Simulation summary

According to PET-OMAD-S (machine-learned potential), hexagonal KYAu₁₀ in P6/mmm has a compression modulus of 118 GPa.

According to PET-OMat-S (machine-learned potential), Cu6NBr3 in Fm-3m has a compression modulus of 55 GPa.

According to MACE-MPA-0 (machine-learned potential), SrAg4PbO4 in C2 has a compression modulus of 35 GPa.

According to GFN1-xTB (tight binding), orthorhombic NbMo₃Se₈ in Pmm2 (remark: doubtful: it relaxed to a cell whose proportions differ from the given one's by over 8%) has a compression modulus of 46 GPa.

According to rev-vdW-DF2, PtMoS4 in P2/m has a compression modulus of 54 GPa.

According to SevenNet-l3i5 (machine-learned potential), cubic BaSrInTaO₆ in F4̄3m has a compression modulus of 144 GPa.

According to LDA, rock-salt zinc selenide has a compression modulus of 99 GPa. In experiments on ZnSe (F-43m), the bulk modulus is 62.4 GPa.

According to EAM (force field), rhombohedral NiCoAl₂ in R3m (remark: doubtful: it relaxed to a cell whose proportions differ from the given one's by over 8%) has a compression modulus of 78 GPa.